Simulation summary

Compound & Space group & System & experiment & Functional & Remark & Maximum zone-center phonon frequency (no LO-TO splitting) [cm-1] \\
\hline
PdPt & #12 & - & - & HSE12s & without LO-TO splitting & 216 \\
CaF2-type platinum dialuminide & - & uniaxial [111] strain of -1.2% & - & MEAM (force field) & without LO-TO splitting & 412 \\
Ag3Cl4Cu & #121 & +1.2% equibiaxial strain in (100) & - & HSE06 & without LO-TO splitting & 213 \\
CaInLi2S4 & #121 & - & - & PET-MAD-S 1.6 (machine-learned potential) & without LO-TO splitting & 395 \\
Cu2ZnSiS4 & Pc & +2.4% biaxial strain in the (100) plane, other dimensions held & - & r2SCAN & without LO-TO splitting & 485 \\
PbGe3Se2Te2 & Cm & - & - & PET-OMat-S (machine-learned potential) & without LO-TO splitting & 175 \\
As8B2Ga5In & #160 & - & - & MACE-MPA-0 (machine-learned potential) & without LO-TO splitting & 427 \\
AgSn2Y & #123 & - & - & PET-MAD-S 1.6 (machine-learned potential) & without LO-TO splitting & 183 \\
MgPd3Sc2 & #123 & - & - & HSE06 & without LO-TO splitting & 276 \\
Mg2Sc6C & Fm-3m & - & - & PBEsol & without LO-TO splitting & 458 \\
AlAs4NSb4 & #82 & uniaxial [110] strain of +1% & - & PBEsol & without LO-TO splitting & 383 \\
CdI2-type tin diselenide & - & +4.5% shear, axes [11-20] and [1-100] & - & optB88-vdW & without LO-TO splitting & 227 \\
indium nitride & #187 & - & InN (F-43m): highest zone-centre phonon = 457 cm⁻¹ (film, Raman scattering) & PET-OMat-S (machine-learned potential) & without LO-TO splitting & 279 \\
GaMg2Zr & #139 & at the lattice parameters of ZrIn2Ga & - & HSE06 & without LO-TO splitting & 286 \\
Br2ClNbO & #5 & uniaxial [100] strain of -1.6% & - & HSE06+D3(BJ) & without LO-TO splitting & 701 \\
NiOZr3 & #63 & +1.5% biaxial strain in (010), no Poisson relaxation & - & PET-OMAD-S (machine-learned potential) & without LO-TO splitting & 425 \\